First-principles data

Hf2TiO6 in I4/mmm, at 16 GPa
functional: DFT-PBEsol
lattice constant a: 3.445 angstrom
c-axis lattice parameter: 14.62 angstrom
crystallographic density Dx: 9.587 g/cm^3
mean nearest-neighbor separation: 2.099 angstrom
shortest bond length from Ti to its first coordination sphere: 2.078 angstrom
longest Ti–neighbour distance in the first coordination sphere: 2.078 angstrom

ReMoS2Se2 in No. 187
functional: PBE+D3(BJ)
lattice constant a: 3.151 angstrom
c-axis lattice parameter: 12.52 angstrom
crystallographic density Dx: 7.778 g/cm^3
mean nearest-neighbor separation: 2.468 angstrom

thortveitite-type Mg2As2O7 in C2/m, +0.8% uniaxial strain along [100]
functional: DFT-PBEsol
lattice constant a: 6.526 angstrom
cell parameter along the b axis: 8.591 angstrom
c-axis lattice parameter: 4.794 angstrom
crystallographic density Dx: 3.932 g/cm^3
mean nearest-neighbor separation: 1.766 angstrom
shortest bond length from Mg to its first coordination sphere: 2.050 angstrom
measured: Mg2As2O7 (C2/m): a = 6.567, b = 8.524, c = 4.739 Å (X-ray diffraction, on the paper's own axes); unstrained Mg2As2O7 (thortveitite type, C2/m): density = 4.004 g/cm³ (X-ray density)

MgZn3S4 in P3m1
functional: DFT-PBEsol
lattice constant a: 3.832 angstrom
c-axis lattice parameter: 12.60 angstrom
crystallographic density Dx: 3.614 g/cm^3
mean nearest-neighbor separation: 2.334 angstrom
shortest bond length from S to its first coordination sphere: 2.318 angstrom
longest S–neighbour distance in the first coordination sphere: 2.454 angstrom

Zn3Cd3S4Se2 in No. 156
functional: DFT-PBE
lattice constant a: 4.074 angstrom
c-axis lattice parameter: 20.21 angstrom
crystallographic density Dx: 4.685 g/cm^3
mean nearest-neighbor separation: 2.454 angstrom
shortest bond length from Zn to its first coordination sphere: 2.348 angstrom
longest Zn–neighbour distance in the first coordination sphere: 2.496 angstrom

TiB in No. 62, +1% biaxial strain in the (001) plane
functional: DFT-PBEsol
lattice constant a: 6.121 angstrom
cell parameter along the b axis: 3.064 angstrom
c-axis lattice parameter: 4.511 angstrom
crystallographic density Dx: 4.606 g/cm^3
mean nearest-neighbor separation: 2.081 angstrom
shortest bond length from Ti to its first coordination sphere: 2.344 angstrom
measured: TiB (Pnma): a = 6.12, b = 3.06, c = 4.56 Å (diffraction, on the paper's own axes); unstrained TiB (Pnma): density = 4.5 g/cm³

ordered Zr0.5Ti0.5Si2 in No. 38, at 4 GPa
functional: DFT-PBEsol
lattice constant a: 3.584 angstrom
cell parameter along the b axis: 3.567 angstrom
c-axis lattice parameter: 13.82 angstrom
crystallographic density Dx: 4.726 g/cm^3
mean nearest-neighbor separation: 2.510 angstrom
shortest bond length from Zr to its first coordination sphere: 2.646 angstrom

SnRu2Sr3O9 in No. 123
functional: DFT-PBE
lattice constant a: 4.019 angstrom
c-axis lattice parameter: 12.07 angstrom
crystallographic density Dx: 6.196 g/cm^3
mean nearest-neighbor separation: 2.155 angstrom
shortest bond length from Ru to its first coordination sphere: 1.957 angstrom
longest Ru–neighbour distance in the first coordination sphere: 2.010 angstrom

Mg3F2Br4 in No. 139
functional: DFT-PBE
lattice constant a: 7.857 angstrom
c-axis lattice parameter: 7.652 angstrom
crystallographic density Dx: 3.027 g/cm^3
mean nearest-neighbor separation: 2.279 angstrom

Tl3Br2I in P-6m2, -0.5% uniaxial strain along [0001]
functional: DFT-PBEsol
lattice constant a: 4.541 angstrom
c-axis lattice parameter: 12.30 angstrom
crystallographic density Dx: 6.801 g/cm^3
mean nearest-neighbor separation: 3.301 angstrom
shortest bond length from Tl to its first coordination sphere: 3.272 angstrom
longest Tl–neighbour distance in the first coordination sphere: 3.422 angstrom

ordered Ge0.25Si0.75 in No. 8, -0.75% uniaxial strain along [100]
functional: DFT-PBEsol
lattice constant a: 20.04 angstrom
cell parameter along the b axis: 3.898 angstrom
c-axis lattice parameter: 6.729 angstrom
crystallographic density Dx: 3.149 g/cm^3
mean nearest-neighbor separation: 2.357 angstrom
shortest bond length from Si to its first coordination sphere: 2.340 angstrom

ordered SnS1.25Se0.75 in No. 8, -2% biaxial strain in the (001) plane
functional: DFT-PBEsol
lattice constant a: 12.51 angstrom
cell parameter along the b axis: 7.400 angstrom
c-axis lattice parameter: 7.371 angstrom
crystallographic density Dx: 5.111 g/cm^3
mean nearest-neighbor separation: 2.597 angstrom
shortest bond length from Sn to its first coordination sphere: 2.562 angstrom

ordered GaP0.6As0.4 in No. 160, -1.5% uniaxial strain along [1-100]
functional: DFT-PBE
lattice constant a: 3.920 angstrom
c-axis lattice parameter: 48.61 angstrom
crystallographic density Dx: 4.510 g/cm^3
mean nearest-neighbor separation: 2.401 angstrom
shortest bond length from P to its first coordination sphere: 2.382 angstrom
longest P–neighbour distance in the first coordination sphere: 2.408 angstrom

HfZrSi2O8 in I-4m2
functional: DFT-PBE
lattice constant a: 6.649 angstrom
c-axis lattice parameter: 6.018 angstrom
crystallographic density Dx: 5.666 g/cm^3
mean nearest-neighbor separation: 1.723 angstrom
shortest bond length from O to its first coordination sphere: 1.639 angstrom
longest O–neighbour distance in the first coordination sphere: 1.640 angstrom

W2CoB2 in Immm
functional: DFT-PBEsol
lattice constant a: 3.164 angstrom
cell parameter along the b axis: 4.529 angstrom
c-axis lattice parameter: 7.049 angstrom
crystallographic density Dx: 14.74 g/cm^3
mean nearest-neighbor separation: 2.093 angstrom
shortest bond length from B to its first coordination sphere: 1.878 angstrom
measured: a = 3.177, b = 4.564, c = 7.075 Å (diffraction, on the paper's own axes)

TaYO4 in No. 4
functional: DFT-PBEsol
lattice constant a: 5.133 angstrom
cell parameter along the b axis: 5.178 angstrom
c-axis lattice parameter: 5.333 angstrom
crystallographic density Dx: 7.892 g/cm^3
mean nearest-neighbor separation: 2.036 angstrom
∠(a, c) of the conventional cell: 97.61 °
measured: TaYO4 (phase not stated): density = 7.5 g/cm³ (Nb-activated phosphor)

SnTiS3Se in No. 156
functional: PBE+D3(BJ)
lattice constant a: 3.555 angstrom
c-axis lattice parameter: 11.69 angstrom
crystallographic density Dx: 4.438 g/cm^3
mean nearest-neighbor separation: 2.516 angstrom

ordered Cd0.5Zn0.5O in No. 156
functional: DFT-PBEsol
lattice constant a: 3.382 angstrom
c-axis lattice parameter: 16.89 angstrom
crystallographic density Dx: 6.245 g/cm^3
mean nearest-neighbor separation: 2.033 angstrom
shortest bond length from Zn to its first coordination sphere: 1.939 angstrom
longest Zn–neighbour distance in the first coordination sphere: 2.034 angstrom

La3NiPbO8 in Cmcm
functional: PBE+U
lattice constant a: 6.082 angstrom
cell parameter along the b axis: 17.87 angstrom
c-axis lattice parameter: 7.449 angstrom

Mo3V3Ta2 in No. 25
functional: DFT-PBE
lattice constant a: 3.143 angstrom
cell parameter along the b axis: 4.503 angstrom
c-axis lattice parameter: 8.782 angstrom
crystallographic density Dx: 10.72 g/cm^3
mean nearest-neighbor separation: 2.655 angstrom

alpha-V2O5 in Pmmn
functional: DFT-PBEsol
lattice constant a: 3.540 angstrom
cell parameter along the b axis: 11.53 angstrom
c-axis lattice parameter: 4.336 angstrom
crystallographic density Dx: 3.412 g/cm^3
mean nearest-neighbor separation: 1.692 angstrom
shortest bond length from O to its first coordination sphere: 1.583 angstrom
measured: a = 11.51, c = 4.37 Å (single crystal, on the paper's own axes), density = 3.357 g/cm³

Pb2CaI6 in P3m1, +1.5% biaxial strain in the (0001) plane
functional: PBE+D3(BJ)
lattice constant a: 4.576 angstrom
c-axis lattice parameter: 20.69 angstrom
crystallographic density Dx: 5.383 g/cm^3
mean nearest-neighbor separation: 3.210 angstrom
shortest bond length from I to its first coordination sphere: 3.148 angstrom
longest I–neighbour distance in the first coordination sphere: 3.241 angstrom

ZnHg6SeTe6 in No. 160, +2% biaxial strain in the (0001) plane
functional: DFT-PBE
lattice constant a: 4.720 angstrom
c-axis lattice parameter: 78.17 angstrom
crystallographic density Dx: 6.982 g/cm^3
mean nearest-neighbor separation: 2.817 angstrom
shortest bond length from Te to its first coordination sphere: 2.679 angstrom
longest Te–neighbour distance in the first coordination sphere: 2.891 angstrom

GeSi3C3Sn in No. 6
functional: DFT (LDA)
lattice constant a: 5.631 angstrom
cell parameter along the b axis: 3.303 angstrom
c-axis lattice parameter: 5.855 angstrom
crystallographic density Dx: 4.752 g/cm^3
mean nearest-neighbor separation: 1.966 angstrom
∠(a, c) of the conventional cell: 90.10 °